Computed values

Compound  Space group  Case  observed  Functional  Remark  Result
Hf4PdCu  P4/mmm  -  -  r2SCAN  -  enthalpy of formation -0.3 eV per atom
Sr3Bi2Te2S4  R-3m  -  -  vdW-DF-cx  -  energy cost of exfoliation per unit area (ΔE_exf) 21.0 meV Å⁻²
NiIr3  I4/mmm  -  -  r2SCAN+rVV10  -  enthalpy of formation 0.0 eV per atom
ZrCuSiAs  P4/nmm  (1 1 1)-oriented surface  -  r2SCAN  -  surface formation energy 1.5 J/m2
CaZnSi  P-6m2  -  -  r2SCAN  -  V/N 21 Å^3/atom
Gd2GeB2O8  Pbcn  (1 0 0)-oriented surface  -  r2SCAN  -  surface formation energy 1.1 J/m2
Ca2Rh3Sb  R-3m  temperature: 1600  -  PET-MAD, by classical dynamics at 300 K  -  linear thermal expansion coefficient at 300 K from molecular dynamics with a universal interatomic potential 13.2 ppm/°C
YAs  F-43m  -  YAs (Fm-3m): density 5.59 g/cm³ (298 K), cohesive energy 1043 kJ/mol, or 5.405 eV per atom (heats of formation)  r2SCAN+rVV10  -  crystallographic density D_x 4.09 g/cm³; atomisation energy per atom 4.93 eV per atom
Ag3Cd  I4/mmm  -  -  r2SCAN+rVV10  -  net magnetic moment μ 0.0 μ_B/atom
SnTe2  I4/mcm  -  -  r2SCAN+rVV10  -  V/N 32 Å^3/atom
Sm8Pd7TlSb16  I-4m2  -  -  r2SCAN  -  K_0 74 GPa
Ta4C2N  R-3m  dilute Bi solute  -  r2SCAN  -  bismuth heat of solution 4.73 eV; Bi dissolution enthalpy under solute-saturated conditions 4.73 eV; change in supercell volume due to one Bi atom 7.2 Å^3
MgPt3O6  Cmmm  (0 2 1)-oriented surface  -  r2SCAN  on (021), O next to Pt, H to O  dissociative chemisorption energy of H2O with neighbouring fragments, using the run's exchange-correlation functional -1.44 eV
green phase BaGd2CuO5  -  -  -  HSE06  -  computed smallest direct gap 3.74 eV
GdFeO3-type ErAlO3  -  -  -  HSE06  4f levels left out  computed electronic band gap 7.8 eV
ZnInAsSe  R3m  -  -  DD-r2SCANH with spin-orbit coupling  -  minimum direct energy gap less the fundamental gap with the dielectric-dependent hybrid DD-r²SCANH 0.00 eV
Pd5B2  C2/c  (1 1 -1)-oriented surface  -  RPBE  -  surface formation energy 1.2 J/m2
MgCr2O4  Fd-3m  -  volume 10.33 Å³/atom (diffraction)  r2SCAN+U+rVV10  -  V/N 10 Å^3/atom
TmPt5  Cmmm  (1 3 1)-oriented surface  -  r2SCAN  -  E_ad of H using r²SCAN -0.79 eV; r²SCAN adsorption energy of CO -2.073 eV; r2SCAN adsorption energy of H relative to that of CO 1.29 eV
TlAsO3  R-3  -  -  HSE06  -  computed electronic band gap 3.0 eV
AgCuMg28Al2O32  Cmmm  -  -  r2SCANh  -  net magnetic moment μ 0.0 μ_B/atom
MnCr2Te4  C2/m  -  -  r2SCAN+rVV10  -  enthalpy of formation -0.5 eV per atom
K2Zn2O3  P21/c  interstitial H  -  derived from the study of a defect (r2SCAN, against HSE06's band edges), and from the study of self-trapping (r2SCAN, with the carrier's self-interaction removed)  -  energy change on substituting a proton for a hole -0.97 eV
Sr2V3O9  Cc  u: V 4  -  r2SCAN+U with 4 eV on V  -  O₂ evolution overvoltage 0.84 V; reaction free energy of the OH* → O* step 1.52 eV; ΔG(*OH) 0.82 eV